At the r2SCAN level, Sc4GeS2 (Cmcm) shows an elastic constant (C11) of 165 GPa, an elastic constant (C12) of 69.4 GPa, an elastic constant (C13) of 51.1 GPa, an elastic constant (C22) of 140 GPa, an elastic constant (C23) of 69.9 GPa and an elastic constant (C33) of 165 GPa.

According to r2SCAN+rVV10, CsRaTaS₄ (P2₁/m, no. 11) has a formation energy of -1.71 eV per atom.

According to r2SCAN, Y₃Mg (P4/mmm, no. 123) has a permittivity at 633 nm (ε1) of -0.70 and a permittivity at 633 nm (ε2) of 17.

At the r2SCAN level, Ag3Zn3Al (P63/m) shows a computed band gap of 0.00 eV.

According to r2SCAN+rVV10 shifted to the HSE06 gap, AgHgSBr (Pmma, no. 51) has a computed onset above band gap of 0.32 eV, an onset of direct absorption at 10 per μm of 3.67 eV, a direct absorption at 589 nm of 0.00 per μm and an efficiency of an ideal solar cell 0.5 μm thick by direct absorption of 7.1 %.

At the r2SCAN level, CaPtAg (Cmcm, no. 63) shows a plasma frequency of 5.39 eV, a rms Fermi velocity of 8.93 ×10⁵ m/s, a resistivity times mean free path of 15.5 ×10⁻¹⁶ Ω m², a lowest plasma frequency of 3.97 eV, a highest plasma frequency of 6.39 eV and a resistivity times mean free path along best axis of 11.6 ×10⁻¹⁶ Ω m².

At the r2SCAN level, CrFe2Pt (P4/mmm) shows a nearest neighbours (Cr–Pt) of 2.62 Å and a nearest neighbours (Fe–Fe) of 2.62 Å.

According to r2SCAN+rVV10 shifted to the HSE06 gap, Na₃AgBr₄ (Pm3̄m, no. 221) has an onset of direct absorption at 10 per μm of 4.61 eV, a direct absorption at 589 nm of 0.00 per μm and an efficiency of an ideal solar cell 0.5 μm thick by direct absorption of 0.0 %.

At the r2SCAN level, NiRuIr (Ama2) shows a nearest neighbours (Ru–Ir) of 2.57 Å and a nearest neighbours (Ni–Ru) of 2.58 Å.

In the lab, C6H6F4N2O3 (P21) shows a volume of 10.18 Å³/atom (150 K, diffraction). At the r2SCAN+rVV10 level, C₆H₆F₄N₂O₃ (P2₁, no. 4) shows a volume of 9.6 Å³ per atom.

At the r2SCAN level, NpO(SO4) (C2/c) shows a magnetic moment of 0.43 μB per atom.

At the r2SCAN level, MgPdF₄ (Cmmm, no. 65) shows a mean Bader charge (Mg) of 1.80 e, a mean Bader charge (Pd) of 1.34 e and a mean Bader charge (F) of -0.79 e.

At the r2SCAN+rVV10 shifted to the HSE06 gap level, Tl₃Ho₂ScS₆ (C2/m, no. 12) shows a refractive index at long wavelengths of 2.65, an electronic permittivity of 7.05, a refractive index at 589 nm of 2.86, a birefringence at long wavelengths of 0.105, a birefringence at 589 nm of 0.141 and an onset of direct absorption at 1 per μm of 2.96 eV.

At the r2SCAN+rVV10 level, RbLaMgSe₃ (Cmcm, no. 63) shows a nearest neighbours (Mg–Se) of 2.53 Å, a nearest neighbours (La–Se) of 3.01 Å and a nearest neighbours (Rb–Se) of 3.49 Å.

According to r2SCAN, Ti₅Pt₆Zn (Immm, no. 71) has a magnetic moment of 0.00 μB per atom.

According to r2SCAN+rVV10, SrSb₂ (Cmm2, no. 35) has an interband ε2 (3 eV) of 13 and an interband ε2 (5 eV) of 8.0.

According to r2SCAN+U, Cs2Co2PaO6 (P21/m) has a nearest neighbours (Co–O) of 1.77 Å, a nearest neighbours (Pa–O) of 2.11 Å and a nearest neighbours (Cs–O) of 3.17 Å.

At the r2SCAN+rVV10 level, Cs₂LaUS₄ (P2/m, no. 10) shows a site moments (La) of 0.03 μB and a site moments (U) of 2.58 μB.

According to r2SCAN, NaTi₅Se₈ (C2/m, no. 12) has a shear modulus of 29.6 GPa, a Young's modulus of 74.3 GPa, a Poisson ratio of 0.26, a density of 4.95 g/cm³, a hydrostatic bulk modulus of 50.3 GPa and a universal anisotropy index of 0.62.

At the r2SCAN+rVV10 level, NiPdTe₆ (R3̄, no. 148) shows an electrons per atom (filled shells, Ni 3d) of 8.8, a band centre from the Fermi level (filled shells, Ni 3d) of -2.65 eV, an electrons per atom (filled shells, Pd 4d) of 9.1, a band centre from the Fermi level (filled shells, Pd 4d) of -3.93 eV, an electrons per atom (filled shells, Te 5s) of 1.9 and a band centre from the Fermi level (filled shells, Te 5s) of -11.68 eV.

At the r2SCAN level, ZrCr₃Ge₂ (P6₃/mmc, no. 194) shows a permittivity at 633 nm (ε1) of 4.8 and a permittivity at 633 nm (ε2) of 26.

According to r2SCAN, Ta₄Nb₂C₅ (C2/m, no. 12) has a reflectance (450 nm) of 51 %, a reflectance (550 nm) of 59 %, a reflectance (633 nm) of 61 % and a reflectance (650 nm) of 61 %.

At the r2SCAN+U level, Rb₃CePu₂O₉ (Cm, no. 8) shows an electrons per atom (filled shells, Pu 6d) of 1.6, a band centre from the valence band top (filled shells, Pu 6d) of -3.35 eV, an electrons per atom (filled shells, Pu 5f) of 4.8, a band centre from the valence band top (filled shells, Pu 5f) of -1.78 eV, an electrons per atom (filled shells, O 2p) of 4.6 and a band centre from the valence band top (filled shells, O 2p) of -2.32 eV.

According to r2SCAN, YSc₂In (Immm, no. 71) has a colour CIELAB (L*) of 77, a colour CIELAB (a*) of 0.00, a colour CIELAB (b*) of 4 and a colour CIELAB (C*) of 4.